Q: What does BLYP give for K2ClBr (space group R-3m) (-3% biaxial strain in the (0001) plane)?
A: The volume is 35 Å³ per atom.

Q: What does mBJ give for rhombohedral YScGa₂O₆ (space group No. 146) (in the YScAl₂O₆ lattice)?
A: The mean electron effective mass is 0.66 electron masses.

Task: estimate the PET-OMat-S (machine-learned potential) result for cubic In₃GaP₄ (space group No. 215).
Answer: volume 25 Å³ per atom

Q: What does revPBE give for tetragonal MnO₂ (manganese dioxide) (space group No. 102)?
A: The net magnetic moment is 0.0 μB per atom.

Task: estimate the hybrid DFT (HSE06) result for monoclinic Y₃Sc₄InN₈ (space group No. 6) (pressurized to 6 GPa).
Answer: calculated band gap 1.5 eV

Q: What does DFT-PBEsol give for Ni3Sn2Bi2 (space group Cm) (-3% biaxial strain in the (010) plane)?
A: The longest distance from Bi to its first shell of neighbours is 2.745 Å and the strain normal to the (010) plane is 2.986 %.

Task: estimate the EAM (force field) result for cubic AuCu₂ (space group No. 227).
Answer: volume 14 Å³ per atom

Task: estimate the DFT (r2SCAN) result for W3Ru (space group P2/m) (+3.6% shear strain between [010] and [100]).
Answer: mean distance to the nearest neighbour 2.675 Å, shortest distance from Ru to its first shell of neighbours 2.701 Å and longest distance from Ru to its first shell of neighbours 2.749 Å

Q: What does MACE-MPA-0 (machine-learned potential) give for tetragonal GeZr₃O₈ (space group No. 115)?
A: The volume is 11 Å³ per atom.
In the lab, GeZr3O8 (I-42m) shows a volume of 10.91 Å³/atom (diffraction).

Q: What does DFT (r2SCAN) give for a sheet of Sb2SeTe2 (+4.8% biaxial strain in its plane)?
A: The ionization potential is 5.4 eV.

Q: What does PBE+U give for monoclinic RbCoFeF₆ (space group No. 12)?
A: The formation energy is -2.7 eV per atom.

Task: estimate the DFT-PBEsol result for CeS (space group Fm-3m) (on the lattice of LaS).
Answer: largest spin moment on one atom 0.587 μB, Poisson's ratio (Hill average) 0.165, longitudinal speed of sound in a polycrystal 4.297 km/s, transverse speed of sound in a polycrystal 2.721 km/s and elastic Debye temperature 307.1 K
Experimentally, unstrained CeS (Fm-3m) has an ordered moment of 0.57 μB (for Ce).